Simulation summary

DFT (PBEsol) gives Se substituting for S (site 4 of 7) in CdZn6S7 in R3m (1 in 21) an energy of substitution of 0.35 eV.

DFT (r2SCAN) gives neutral H at an interstitial site (H_i) in Mn2CuAs2O8 in P-1 (26-site supercell) a displacement d_max of the most displaced host atom of 0.290 Å.

HISS predicts that Hf2MnCo3 in R-3m has an electronic density of states near the Fermi level (within about 0.4 eV) of 0.379 states/eV per atom, an electron spin polarization in an energy window around EF of 0.54 % and a largest local magnetic moment (spin contribution) of 3.516 Bohr magnetons.

DFT (r2SCAN) gives the (001) facet of YS2 in P21/c (15.4-Å-thick slab) an electron affinity χ of 3.96 eV.

DFT (r2SCAN) gives the (10-10) surface of Hf3Pd2In3 in P-62m (6.4 Å film) an average nearest-neighbor distance of 2.729 Å, an extent of the slab's atomic coordinates along the surface normal of 4.776 Å and a minimum interatomic distance of 2.679 Å.

DFT (r2SCAN) gives the (010) facet of CaMn2Bi2 in P21/m (4.0-Å-thick slab) (remark: not the ground state) a magnetization M of 1.80 μ_B/atom.

r2SCAN+D3(BJ) gives GaSe in Cm a bulk modulus B0 of 31 GPa. In the lab, GaSe (P-6m2) shows a bulk modulus of 34 GPa (give or take 2, by compression).

HSE06+D3(BJ) gives a sheet of Po3Bi2 in R-3m (3 layers) a theoretical direct gap Eg,dir of 0.400 eV.

DFT (LDA) gives the (11-20) facet of Ir2CoAl in P3m1 (8.1-Å-thick slab) an electronic density of states near the Fermi level (within about 0.2 eV) of 1.208 states/eV per atom, an electron spin polarization in an energy window around EF of -16.41 % and a largest local magnetic moment (spin contribution) of 1.171 Bohr magnetons.

DFT (r2SCAN) gives the (11-20) facet of SrMg2F6 in P-31m (7.9-Å-thick slab) an ionization potential of 8.78 eV.

r2SCAN+SOC predicts that the (110) facet of TaPdZn2 in P4/mmm (10.1-Å-thick slab) has a surface formation energy of 1.89 J/m².

hybrid DFT (HSE06) predicts that the (010) facet of Sc3Mn2PdGe3 in Amm2 (22.5-Å-thick slab) (remark: not the ground state) has a theoretical band gap Eg of 0.00 eV.

DFT (LDA) predicts that K-site Ba (BaK) in vacancy-ordered double perovskite K2TiCl6 (sublattice concentration 1/8) has a total magnetic moment per cell of 1 Bohr magnetons and a largest local magnetic moment (spin contribution) of 0.231 Bohr magnetons.

MGGAC predicts that Ge-site Sb (SbGe) in Sc4GeTe3 in Cmmm (sublattice concentration 1/4) has an electronic density of states near the Fermi level (within about 0.4 eV) of 0.511 states/eV per atom.

PET-MAD-S 1.6+D3(BJ) (machine-learned potential) predicts that In3GaSe4Te4 in P1 has a bulk modulus B0 of 31 GPa.

r2SCAN+SOC gives La4YSe5 in I4/m (remark: doubtful: it includes the strain energy of another functional's geometry) a heat of formation of -2.20 eV/atom.